First-principles data

* hexagonal NbB₂: r2SCAN+rVV10 formation energy -0.77 eV per atom; vs experiment: formation enthalpy = -60 kcal/mol (298 K)
* rhombohedral Ir₄Cu₃ [No. 146], at p = 20 GPa: CHGNet 0.3.0 (machine-learned potential) (remark: without LO-TO splitting) highest zone-center phonon 211 cm⁻¹
* trigonal YbMn₂Sb₂ [No. 164]: r²SCAN (remark: not the ground state) density 6.671 g/cm³, mean distance to the nearest neighbour 2.857 Å, lattice constant a 4.530 Å, lattice constant c 7.373 Å, mean distance from the Mn site to its 7 nearest neighbours 2.979 Å; vs experiment: a = 4.524, c = 7.441 Å (300 K, powder XRD)
* cubic VMnGa₂ [No. 216]: HISS (remark: doubtful: a missing or small moment may come from starting with too little spin, or none) volume 12.4 Å³ per atom
* 2H-WSe2 [P63/mmc]: rev-vdW-DF2 volume 20.6 Å³ per atom; vs experiment: volume = 20.15 Å³/atom (diffraction)
* hexagonal SrPdP [No. 187]: LDA+SOC calculated band gap 0.00 eV
* tetragonal SrPt₂SiAl [No. 119]: rev-vdW-DF2 density of states within about 0.2 eV of the Fermi level 0.472 states/eV per atom
* Au3Zn [P4/mmm]: vdW-DF-cx volume 16.3 Å³ per atom; vs experiment: Au3Zn (Cmce): volume = 16.26 Å³/atom (diffraction)
* orthorhombic Ag₂MnZrSe₄ [No. 42]: GGA-PBEsol bulk modulus 56 GPa
* rhombohedral Sn₇SSe₅Te [No. 160], cell parameters taken from Ge₇SSe₅Te: GGA-PBEsol mean distance to the nearest neighbour 2.791 Å, mean distance from the Sn site to its first shell of neighbours 2.799 Å
* rhombohedral Ba₂SrB₂O₆ [No. 166]: PET-OMAD-S (machine-learned potential) lowest optical phonon at the zone centre (negative if imaginary) 76.33 cm⁻¹, mean lattice thermal conductivity at 300 K 0.832 W/(m K), lattice thermal conductivity across the c axis at 300 K 0.900 W/(m K), lattice thermal conductivity along the c axis at 300 K 0.696 W/(m K), mean lattice thermal conductivity at 300 K with a single isotope of each element 0.832 W/(m K)
* V3Ru [Pm-3n]: HSE calculated band gap 0.00 eV
* LaBi2O4I [P4/mmm]: HSE volume 19.5 Å³ per atom; vs experiment: volume = 19.32 Å³/atom (diffraction)
* CoB2 [P63/mmc], on the lattice of RuB2: r2SCAN+SOC calculated band gap 0.00 eV
* ZrSi2O6 [C2/m]: LDA calculated smallest direct gap 3.714 eV
* YPt4CuGa2 [P4/mmm]: AM05 (remark: doubtful: it includes the strain energy of another functional's geometry) formation energy -0.64 eV per atom
* Mg3SOSe [Cc]: HSE formation energy -1.77 eV per atom
* tetragonal Cd₄SSe₂Te [No. 115]: GGA-PBEsol electron effective mass 0.05 electron masses
* tetragonal BaCaCu [No. 107]: PET-OMAD-S (machine-learned potential) lowest optical phonon at the zone centre (negative if imaginary) 61.83 cm⁻¹
* trigonal TiSnTaS₆ [No. 156]: r2SCAN+D3(BJ) density of states within about 0.2 eV of the Fermi level 0.305 states/eV per atom, shear modulus (Hill average) 28.16 GPa, Young's modulus (Hill average) 69.22 GPa, elastic constant C11 156.2 GPa, elastic constant C12 37.38 GPa, elastic constant C13 10.71 GPa
* rhombohedral Ti₂ZnGa₃ [No. 166]: r²SCAN resistivity times mean free path, ρλ (along c) 22.79 10⁻¹⁶ Ω m²
* orthorhombic Ta₃VNb₂Ru₂ [No. 69]: GGA-PBEsol density of states within about 0.4 eV of the Fermi level 0.614 states/eV per atom, shear modulus (Hill average) 99.46 GPa, Young's modulus (Hill average) 261.5 GPa, highest zone-centre vibration of the computed cell 276.1 cm⁻¹, energy of mixing from Ta2NbRu and V2NbRu in the P4/mmm structure 28.70 meV/atom, Poisson's ratio (Hill average) 0.315
* AlB3P3As [Pm]: r²SCAN (remark: without LO-TO splitting) highest zone-center phonon 762 cm⁻¹
* orthorhombic MgS [No. 59]: r²SCAN shear modulus (Hill average) 16.31 GPa, Young's modulus (Hill average) 43.50 GPa, Poisson's ratio (Hill average) 0.333, longitudinal speed of sound in a polycrystal 5.815 km/s, transverse speed of sound in a polycrystal 2.908 km/s
* tetragonal SrCa₃S₄ [No. 123]: GGA-PBEsol (remark: doubtful) electron effective mass 0.40 electron masses
* tetragonal ZrAsP [No. 129]: GGA-PBEsol bulk modulus 129 GPa
* trigonal Ti₂Mo₂SSe₇ [No. 156]: r2SCAN+SOC density of states within about 0.4 eV of the Fermi level 0.257 states/eV per atom
* cubic Eu₂FeH₆ [No. 225], -0.5% biaxial strain parallel to (001): N12 magnetic moment 1.56 μB per atom
* tetragonal AgCu₂PTe₄ [No. 121]: PET-MAD-S 1.6 (machine-learned potential) lowest optical phonon at the zone centre (negative if imaginary) 35.98 cm⁻¹, mean lattice thermal conductivity at 300 K 3.015 W/(m K), lattice thermal conductivity across the c axis at 300 K 3.116 W/(m K), lattice thermal conductivity along the c axis at 300 K 2.814 W/(m K), mean lattice thermal conductivity at 300 K with a single isotope of each element 3.041 W/(m K)
* orthorhombic SrAl₂O₄ [No. 62]: r²SCAN static dielectric constant 12.6
* AlTaO4 [C2/m]: PET-OMAD-S (machine-learned potential) volume 11.8 Å³ per atom; vs experiment: volume = 11.73 Å³/atom (diffraction)
* tetragonal LiCd₂GaS₄ [No. 121], -3% biaxial strain parallel to (001): HSE lattice constant a 5.580 Å, lattice constant c 11.44 Å, density 4.005 g/cm³, mean distance to the nearest neighbour 2.363 Å, longest distance from S to its first shell of neighbours 2.524 Å, strain normal to the (001) plane 3.805 %